Simulation summary

VMoN2 (space group #166) / SevenNet-l3i5 (machine-learned potential) (remark: doubtful: it relaxed to a cell whose proportions differ from the given one's by over 8%) / volume: 9.6 Å³ per atom
GeSiN2O (space group Cm) / SCAN / volume: 12.9 Å³ per atom
nickel oxide (NiO) (space group #166), -1.2% (11-20) biaxial strain / rigid-ion Morse (force field) / volume: 9.0 Å³ per atom; vs experiment: unstrained NiO (Fm-3m): volume = 9.08 Å³/atom (diffraction)
TiGeO4 (space group #65), -0.5% (010) biaxial strain / DFT-PBEsol / volume: 9.8 Å³ per atom
HfSn2SiO8 (space group #35) / MACE-MPA-0 (machine-learned potential) / volume: 11.3 Å³ per atom
Mn2ZrTiO6 (space group #146), -0.75% (0001) biaxial strain / DFT (LDA) / volume: 10.7 Å³ per atom
WNi2Al (space group Fm-3m) / DFT (r2SCAN) / volume: 12.6 Å³ per atom
quartz-type boron phosphate, +2% (0001) biaxial strain / DFT-PBEsol / volume: 10.0 Å³ per atom; vs experiment: unstrained BPO4 (P3121): volume = 9.48 Å³/atom (diffraction)
magnesium orthosilicate (Mg2SiO4) (space group #164), ε_[0001] = -1%, uniaxial / rigid-ion Morse (force field) / volume: 10.7 Å³ per atom; vs experiment: unstrained Mg2SiO4 (Pnma): volume = 10.34 Å³/atom (diffraction)
ScInO3 (space group #161) / DFT-PBE / volume: 12.5 Å³ per atom
ordered InAs0.75Sb0.25 (space group #8) / DFT-PBE / volume: 31.6 Å³ per atom
AuCrO2 (space group #166) / DFT (r2SCAN) (remark: not the ground state) / volume: 12.1 Å³ per atom